First-principles data

MgTa2O6 [Pbcn] by PBE0 → V/N 11 Å^3/atom [experiment: MgTa2O6 (P42/mnm): volume = 11.38 Å³/atom (diffraction)]
BaCu2Se2 [Pnma] by r2SCAN → K0 63 GPa
trigonal V2MnAg2BaO8 [P-3, No. 147] by HSE06+D3 → formation energy -2.1 eV per atom
ZnIn2SnP4 [I-42m] by r2SCAN+rVV10 → lowest energy change on exchanging the positions of two dissimilar atoms 0.17 eV